Simulation summary

At the PET-OMat-S (machine-learned potential) level, Fe₂Ni₂Pt₃ in #8 ((010) in-plane biaxial strain of -1%) shows an energy relative to the unstrained cell of 4.225 meV/atom and a mean in-plane stress, positive in tension of -3.920 GPa.
At the SevenNet-0 (machine-learned potential) level, BaBiPO6 in P312 shows a shear modulus (Hill average) of 31.84 GPa, a Young's modulus (Hill average) of 85.00 GPa, an elastic constant C11 of 166.0 GPa, an elastic constant C12 of 95.54 GPa, an elastic constant C13 of 49.50 GPa and an elastic constant C33 of 99.52 GPa.
According to LDA, N in P-1 (-1.5% uniaxial strain along [010]) has a computed smallest direct gap of 6.719 eV. As measured, N2 (Pa-3) has an optical gap of 8.5 eV (film, 6 K, VUV absorption).
At the r2SCAN level, CuFeSi in #63 (at p = 16 GPa) shows a volume of 10.7 Å³/atom.
At the SevenNet-l3i5 (machine-learned potential) level, LiTe₂V in #164 shows a transverse speed of sound in a polycrystal of 1.078 km/s and an elastic Debye temperature of 127.0 K.
According to MACE-MPA-0 (machine-learned potential), Ru2Co4Ag in R3m has a shear modulus (Hill average) of 88.40 GPa, a Young's modulus (Hill average) of 230.0 GPa, an elastic constant C11 of 367.3 GPa, an elastic constant C12 of 145.9 GPa, an elastic constant C13 of 99.53 GPa and an elastic constant C33 of 319.1 GPa.
According to HSE06, BeHg₃S₄ in #215 (remark: doubtful: it includes the strain energy of another functional's geometry) has an energy of formation of -0.40 eV/atom.
According to HSE06@PBE, BiLaO₆Sn₂ in #148 (+1.5% uniaxial strain parallel to [11-20]) has a computed smallest direct gap of 2.383 eV.